Simulation summary

| Compound | Space group | System | Theory | Remark | Result | experiment |
|---|---|---|---|---|---|---|
| ordered Mg₀.₂Zn₀.₈O | Cm | neutral V_O (site 2 of 5), 30-atom cell | PBE | - | mean outward shift of the defect site's first shell of neighbours -0.097 Å; largest shift of a host atom 0.256 Å | - |
| TiO2 | - | (101) film, about 10 Å thick, with Se for the outermost O | LAK | - | electron affinity 5.47 eV | - |
| cubic Laves phase yttrium dialuminide | - | - | r2SCAN | doubtful | density of states within about 0.4 eV of the Fermi level 0.453 states/eV per atom | - |
| Ta3N5 | Cmcm | (001) surface, 20.7 Å film | LDA | - | ionization energy 5.17 eV | Ta3N5 (orthorhombic, Cmcm): ionisation energy 6.2 eV (nanostructure, UPS) |
| TaMoTe4 | P-6m2 | neutral Ta vacancy, 24-atom cell | rev-vdW-DF2 | - | density of states within about 0.4 eV of the Fermi level 0.312 states/eV per atom | - |
| α-B2O3 | P3121 | neutral O vacancy (site 1 of 2), 45-atom cell | LDA | - | computed widest gap near the Fermi level 4.325 eV; computed gap between filled and empty levels 4.325 eV | undoped B2O3 (α, hexagonal, P3121): band gap 9.0 eV |
| PtPdGe₂ (platinum palladium germanide) | Pmn2₁ | (100) facet, 5.5 Å film | PBE | - | density of states within about 0.4 eV of the Fermi level 0.485 states/eV per atom | - |
| ordered InSe₀.₇₅S₀.₂₅ | P3m1 | As_Se (site 1 of 3), 1 in 12 | PBE+D3(BJ) | doubtful: the moment doesn't fit the electron count, so bands are partly filled on this k-mesh | net spin moment of the cell 0.555 μB; largest spin moment on one atom 0.059 μB | - |